DFT results

When Ba₄Nb₂O₉ (P6₃/m, No. 176) is calculated with PBEsol, the computed band gap is 3.7 eV.
We ran revPBE on Cu6SnGe (Pmm2) and found that its computed band gap is 0.0 eV.
When BaSnHf₂O₆ (Pmm2, No. 25) is calculated with PBE0@PBE, the computed band gap is 4.9 eV.
When ordered In₀.₂₅Ga₀.₂₅Al₀.₅N (P-42m, No. 111) (P = 2.5 GPa) is calculated with HSE06, the computed band gap is 3.1 eV.
When Hg₄GeS₆ (Cc, No. 9) (biaxially strained by -1.5% in the (001) plane) is calculated with HSE06@PBE, the computed band gap is 1.1 eV.
We ran HSE06 on wurtzite ZnTe (biaxially strained by +0.8% in the (0001) plane) and found that its computed band gap is 1.7 eV. Experimentally, ZnTe (P63mc) has a band gap of 2.3 eV (nanostructure, micro-photoluminescence of single nanowires at room temperature).
We ran GW (G0W0 from PBE) on LiBiSe₂ (P4mm, No. 99) and found that its computed band gap is 0.6 eV.
We ran PBE0 on O1-NiO₂ and found that its computed band gap is 3.0 eV.
We ran WC on a sheet of TiSnSSe3 and found that its computed band gap is 0.0 eV.
When Pb6S5Se (P-3m1) is calculated with PBE, the computed band gap is 0.5 eV.
We ran LDA on SnSi₂O₆ (C222, No. 21) (+2% strain along [010], no Poisson relaxation) and found that its computed band gap is 3.3 eV.
When AlB₃N₄ (P-6m2, No. 187) is calculated with rVV10, the computed band gap is 2.4 eV.